Computed values

Crystal, Symmetry, System, Functional, Volume [Å³ per atom], observed
tetragonal Ti2Fe2Rh2GaAl, P-4m2, -, DFT-HSE06, 12.9, -
PdAu2Sn4, R-3m, -, DFT-PBEsol, 22.6, -
tetragonal MgPbP2, I-42d, uniaxial strain ∥ [001]: +0.8%, DFT-r2SCAN, 26.5, -
thortveitite-type indium pyrosilicate, -, under an applied pressure of 3 GPa, vdW-DF-cx, 12.0, "In2Si2O7 (C2/m) at ambient pressure: volume = 11.89 Å³/atom (300 K, diffraction)"
hexagonal gadolinium scandium oxide (GdScO3), P6_3/mmc, -, DFT-PBEsol, 13.7, GdScO3 (Pnma): volume = 12.47 Å³/atom (diffraction)
Fe3Co2Al3, R3m, at 9 GPa, MACE-MPA-0 (machine-learned potential), 11.3, -
Mg2C3, Pnnm, -, DFT-HSE06, 12.5, -
monoclinic CuNCO, Cm, -, PET-MAD-S 1.6 (machine-learned potential), 13.3, -
tetragonal Cu2ZnO4, I4_1/a, -2.4% (001) biaxial strain, DFT-PBEsol, 9.4, -
orthorhombic Mg2Hf2SbAs, Cmcm, -, DFT-r2SCAN, 21.6, -
HfZrSi2O8, P422, -, PET-OMat-S (machine-learned potential), 9.9, -
tetragonal Gd2AgZn, P4/mmm, -2% (001) biaxial strain, SevenNet-0 (machine-learned potential), 23.8, -